DFT results

* SnSb3 (R-3m, #166): HSE06 volume 30.4 Å³/atom
* C26H8F4N4S2 (P21/c, #14), at 1 GPa: HSE06+D3 volume 11.1 Å³/atom [lab value: C26H8F4N4S2 (P21/c) at ambient pressure: volume 12.05 Å³/atom (298 K, diffraction)]
* In2Te (Fmm2): r²SCAN (remark: doubtful) volume 32.8 Å³/atom
* FeHf2Si2 (Immm, #71): HSE06 volume 15.3 Å³/atom
* Zn8Pb (I4/mmm, #139): SevenNet-l3i5 (machine-learned potential) volume 17.3 Å³/atom
* NiAl3 (Pmmm, #47), -0.8% biaxial strain in the (010) plane: r²SCAN volume 13.6 Å³/atom
* TiRhCoTl (F-43m, #216): SevenNet-0 (machine-learned potential) volume 15.7 Å³/atom
* Ti4Mo3 (Cm, #8): EAM (force field) volume 16.6 Å³/atom
* ordered Ga0.5Al0.5P0.5As0.5 (P3m1, #156): PBEsol+D3(BJ) volume 21.2 Å³/atom
* HfCoGe (Pnma, #62): PET-OMat-S (machine-learned potential) volume 15.2 Å³/atom
* YIrGe2 (Cmcm, #63): HSE06 volume 19.3 Å³/atom
* NbWRe2Te8 (Pmm2, #25): rev-vdW-DF2 volume 25.3 Å³/atom
* BaCrPO6 (P312, #149): vdW-DF-cx volume 12.8 Å³/atom
* Cd4TaNbO9 (P3c1, #158): r²SCAN volume 13.1 Å³/atom
* W2Ru5Al (Amm2, #38): PBEsol volume 14.0 Å³/atom
* Ba2VMoO6 (Fm-3m), at 10 GPa: PBEsol volume 11.8 Å³/atom
* Sr3Ge2O7 (I4/mmm, #139): PBEsol volume 12.1 Å³/atom
* ZrAu4 (I4/m, #87), +2% biaxial strain in the (001) plane: PBEsol volume 17.7 Å³/atom
* MnFe8Ni3 (Pmmm, #47): HSE03 volume 12.4 Å³/atom
* BeAg2SiTe4 (I-42m): PBEsol volume 27.3 Å³/atom
* RuIrO4 (Cmmm, #65), +1% uniaxial strain along [010]: PET-OMat-S (machine-learned potential) volume 10.9 Å³/atom
* ordered ZnGeP0.5As1.5 (P1, #1), C2 order: PBEsol volume 21.7 Å³/atom
* Ti6In2N (P-3m1, #164), at 1.5 GPa: PET-OMat-S (machine-learned potential) volume 16.2 Å³/atom
* C12H8Br2CuN4 (P-1, #2): rVV10 volume 11.9 Å³/atom [lab value: volume 12.29 Å³/atom (298 K, diffraction)]